Simulation summary

Within GGA-PBE, a (110)-oriented surface of Mg$_{4}$ZnO$_{5}$ in No. 87 (18.9 Å thick film) (remark: doubtful: it includes the strain energy of another functional's geometry) is found to have a surface energy per unit area of 1.61 J/m^2. Within PET-MAD-S 1.6 (machine-learned potential), a (001)-oriented surface of orthorhombic PdSi (9.3 Å thick film) is found to have a surface energy per unit area of 1.60 J/m^2. A (100)-oriented surface of TaNbO$_{5}$ in No. 31 (3.8 Å thick film) was studied in GGA-PBEsol, where its ionisation energy equals 6.79 eV. A (11$\bar{2}$0)-oriented surface of PbCdTe$_{2}$ in No. 166 (6.7 Å thick film) was studied in r²SCAN+rVV10, where its surface energy per unit area equals 0.54 J/m^2. Within r²SCAN, a Ge-for-In substitution (GeIn) in corundum-type In$_{2}$O$_{3}$ in No. 167 (Ge doping level: 25%) is found to have a computed largest energy gap near the Fermi level of 1.173 eV and a computed energy separation between the highest filled and lowest empty states of 0.000 eV. Experimentally, undoped In2O3 (rhombohedral (corundum-type), from the matched diffraction card and hexagonal indexing, R-3c) has an optical gap of 3.08 eV (powder, UV-visible absorption). Within SevenNet-l3i5 (machine-learned potential), a neutral S vacancy (VS) (site 2 of 4) in InGa$_{3}$S$_{4}$ in No. 156 (32-atom supercell, referenced to the pure elements) (remark: doubtful: it includes the strain energy of another functional's geometry) is found to have an energy of formation of 2.32 eV. The (10-10) surface of HfTa2C3 in P-3m1 (8.3 Å film) was studied in GGA-PBE, where its surface energy per unit area equals 3.80 J/m^2. A (100) slab of Mg$_{3}$ZnO$_{4}$ (thickness ≈ 8 Å) was studied in HSE06@PBE, where its computed direct band gap equals 4.425 eV. Within GGA-PBEsol, a neutral C vacancy (VC) in Ge$_{3}$C in No. 156 (supercell size: 36 atoms) is found to have an average DOS within approximately ±0.4 eV of the Fermi level of 0.197 states/eV per atom. CsRbPdBiAs in No. 38 was studied in GGA-PBE, where its cell volume per atom equals 37.6 A^3/atom. Neutral antisite Cd on the Zn sublattice (CdZn) (site 2 of 2) in CdZnO$_{2}$ in No. 156 (32-atom supercell, referenced to the pure elements) was studied in MACE-MPA-0 (machine-learned potential), where its energy of formation equals 0.78 eV. Within DFT-LDA, a (10$\bar{1}$0)-oriented surface of Cs$_{2}$ZrF$_{6}$ in No. 164 (5.4 Å thick film) is found to have an ionisation energy of 7.49 eV. Al$_{3}$InP$_{4}$ in No. 215 was studied in GGA-PBE, where its transverse sound velocity v$_{t}$ of the polycrystalline aggregate equals 3.752 km/s and its Debye temperature from elastic wave velocities equals 442.7 K. Within MACE-MPA-0 (machine-learned potential), Au$_{3}$CuSn$_{4}$ in No. 164 is found to have a compression modulus of 71 GPa. A (100)-oriented surface of InGaPAs in No. 31 (4.1 Å thick film) was studied in HSE06@PBE, where its electron affinity (EA) equals 3.35 eV. A (11$\bar{2}$0)-oriented surface of HfZrCN in No. 160 (4.9 Å thick film) was studied in GGA-PBE, where its mean distance to the closest neighbouring atom equals 2.202 angstrom, its distance between the top and bottom atomic planes of the slab equals 3.311 angstrom and its separation of the closest pair of atoms equals 2.125 angstrom.